DFT results

1. ZnCo2Fe (space group Fm-3m): r2SCAN meta-GGA volume per atom 11.4 Å^3/atom
2. Co3Cr (space group I4/mmm), -0.5% biaxial strain in the (001) plane: SevenNet-0 (machine-learned potential) volume per atom 10.7 Å^3/atom
3. Ga2AuAgLa (space group P4/nmm): r2SCAN meta-GGA volume per atom 21.0 Å^3/atom
4. ordered In0.5Al0.5Sb0.5As0.5 (space group Pmm2): r2SCAN meta-GGA volume per atom 28.7 Å^3/atom
5. potassium cyanide (space group Cc), at 1.5 GPa: DFT-LDA volume per atom 18.8 Å^3/atom
6. Pd2CoTi2Si4 (space group P-3m1), +1.6% uniaxial strain along [11-20]: DFT-LDA volume per atom 14.9 Å^3/atom
7. ZrCrCu (space group P4/nmm): DFT (PBEsol) (remark: not the ground state; doubtful) volume per atom 14.9 Å^3/atom
8. Rh2CoSe4 (space group C2/m): DFT (PBEsol) volume per atom 16.9 Å^3/atom
9. Ni11Hf9 (space group I4/m), at 2 GPa: PET-OMAD-S (machine-learned potential) volume per atom 15.0 Å^3/atom
10. In4Fe3 (space group C2/m): r2SCAN meta-GGA volume per atom 19.4 Å^3/atom
11. CeNF (space group R-3m): MACE-MPA-0 (machine-learned potential) volume per atom 14.7 Å^3/atom
12. Al5CuAg2 (space group Cmmm), -2.25% biaxial strain in the (010) plane: PET-MAD-S 1.6 (machine-learned potential) volume per atom 15.1 Å^3/atom
13. Y5Ge2O12 (space group C2/m): MACE-MPA-0 (machine-learned potential) volume per atom 13.3 Å^3/atom
14. Al4PtNiCo4Ir2Ti4 (space group I-42m): r2SCAN meta-GGA volume per atom 13.4 Å^3/atom
15. ordered SnS0.2Te0.8 (space group R-3m), at 4 GPa: DFT (PBEsol) volume per atom 27.4 Å^3/atom
16. OsLiCsO4 (space group I-4): HSE06 hybrid DFT volume per atom 21.8 Å^3/atom
17. NiPd6Co2 (space group Fmmm), +1.5% biaxial strain in the (001) plane: EAM (force field) volume per atom 13.8 Å^3/atom
18. Zn2N (space group P42/mnm): DFT-LDA volume per atom 11.9 Å^3/atom
19. LaCuO3 (space group R-3c), -0.5% biaxial strain in the (0001) plane: SevenNet-0 (machine-learned potential) volume per atom 11.7 Å^3/atom [experimental value: unstrained LaCuO3 (R-3c): volume 11.54 Å³/atom (diffraction)]
20. Co7W (space group Fm-3m): HSE12s (remark: doubtful) volume per atom 13.6 Å^3/atom
21. Ni3Co4Ti (space group I4/mmm), at 9 GPa: CHGNet 0.3.0 (machine-learned potential) volume per atom 10.8 Å^3/atom
22. CaCd3O4 (space group Cmmm): optB88-vdW volume per atom 13.6 Å^3/atom
23. Nb3TeI7 (space group P3m1): SevenNet-l3i5+D3(BJ) (machine-learned potential) volume per atom 31.0 Å^3/atom
24. PbNb7 (space group I4/mmm): MACE-MPA-0 (machine-learned potential) volume per atom 18.8 Å^3/atom
25. ordered SnSi2.5Ge1.5C2 (space group R3m): r2SCAN+rVV10 volume per atom 16.5 Å^3/atom
26. SnMnGe (space group I4mm): SCAN+rVV10 volume per atom 18.4 Å^3/atom
27. BeHgP (space group P6_3/mmc): MACE-MPA-0 (machine-learned potential) volume per atom 18.4 Å^3/atom
28. BiTl2O5 (space group C2/c), -1.5% uniaxial strain along [100]: DFT (PBEsol) volume per atom 15.2 Å^3/atom
29. BiLa2Na2Cl5 (space group I4/mmm): PET-OMat-S+D3(BJ) (machine-learned potential) volume per atom 34.1 Å^3/atom
30. ordered PdTe0.5Se0.5S (space group P1): DFT (PBEsol) volume per atom 21.2 Å^3/atom
31. C3H5N9 (space group P-1): PET-OMat-S+D3(BJ) (machine-learned potential) volume per atom 9.9 Å^3/atom [experimental value: volume 9.92 Å³/atom (150 K, diffraction)]
32. VTi2Si3 (space group Amm2), +1% biaxial strain in the (010) plane: AM05 volume per atom 13.7 Å^3/atom